First-principles data

GaCuNiLa (R3m, no. 160), uniaxial [1-100] strain of +3%
functional: HSE06
volume per atom: 19.3 Å3/atom

InSbO3 (R3m, no. 160), at 6 gigapascals
functional: r2SCAN
lowest optical phonon frequency at Γ (imaginary shown as negative): 156.2 cm⁻¹
orientationally averaged electronic relative permittivity εr,∞: 4.240
static refractive index n(0) averaged over directions: 2.059
birefringence (ne − no): -0.085

Sc2Te3 (C2/c, no. 15)
functional: vdW-DF3-opt1
DOS within ~0.2 eV of EF: 0.043 states/eV per atom

ScZrLa2Ge2 (Immm, no. 71), at 4 gigapascals
functional: PBEsol
DOS within ~0.2 eV of EF: 1.262 states/eV per atom

MoV2Ti (Fm-3m, no. 225)
functional: PET-OMat-S (machine-learned potential)
longitudinal wave velocity of the polycrystalline aggregate: 5.135 km/s
vt (polycrystal): 1.445 km/s
Debye temperature from elastic constants: 200.1 K

SrCuCl4 (I4/mcm)
functional: r2SCAN
remark: not the ground state; doubtful
harmonic average of the effective mass of holes over crystal directions: 1.035 m₀

AuVHf2 (P4/mmm, no. 123)
functional: HSE12s
lowest optical phonon frequency at Γ (imaginary shown as negative): 87.25 cm⁻¹

A15 Nb3Si
functional: PBEsol+DMFT
maximum long-time d-shell magnetic moment in the paramagnetic phase: 0.171 μB
maximum short-time (τ = 0) d-shell moment: 1.727 μB
mass enhancement m*/m: 1.116

AlYO3 (R-3c, no. 167), (0001) plane strained biaxially by +2.4%
functional: r2SCAN
volume per atom: 10.5 Å3/atom
measured: unstrained AlYO3 (P63/mmc): volume = 12.34 Å³/atom (diffraction)

Au2CaGeS4 (I222, no. 23)
functional: r2SCAN
formation energy per atom: -0.78 eV per atom

zinc-blende HgSe (F-43m, no. 216)
functional: PBEsol+D3
remark: without LO-TO splitting
maximum zone-center phonon frequency (no LO-TO splitting): 137 cm⁻¹
measured: highest zone-centre phonon = 132 cm⁻¹ (far-infrared reflectivity)

Al2PdF6 (Fm-3m, no. 225)
functional: HSE06
calculated smallest direct gap: 1.417 eV

CsGeO6I (P312, no. 149), constrained to the RbGeO6I lattice
functional: HSE06
calculated bandgap: 4.62 eV

AuRbF6 (R-3, no. 148)
functional: r2SCAN+D3(BJ)-ATM
remark: doubtful
effective mass of electrons: 4.95 m₀

LuAu4In (Cmmm)
functional: HSE06
formation energy per atom: -0.54 eV per atom

CuPt4Cd3 (I4/mmm, no. 139)
functional: PET-OMAD-S (machine-learned potential)
volume per atom: 15.8 Å3/atom